CaPSe3 [P21/c], (110) surface, 9.0 Å film
functional: r2SCAN
ionization potential (IP): 5.53 eV

YAlO3, (010) film, about 11 Å thick (on the ordered crystal's own axes)
functional: HSE06
ionization potential (IP): 7.19 eV

neptunium triiodide (NpI₃) [No. 63], two-dimensional crystal, 1-layer
functional: HISS
ionization potential (IP): 6.92 eV

CaLa2ThN4 [I4/mmm], (100) surface, 12.8 Å film
functional: HSE06
ionization potential (IP): 3.24 eV

SrZn₂P₂ (112̄0) [No. 164], 4.0 Å slab
functional: r2SCAN
ionization potential (IP): 4.20 eV
measured: SrZn2P2 (P-3m1): ionisation energy = 5 eV (powder, photoelectron yield spectroscopy)

In₂Ga₃P₄As (010) [No. 8], 8.0 Å slab
functional: PBEsol
ionization potential (IP): 5.20 eV

Ca4O3F2 [C2/m], (001) surface, 14.3 Å film
functional: HSE06
ionization potential (IP): 6.07 eV

Hf₂S₃Te [No. 6], two-dimensional crystal, 2-layer-thick film
functional: r2SCAN+D3(BJ)
remark: doubtful
ionization potential (IP): 5.15 eV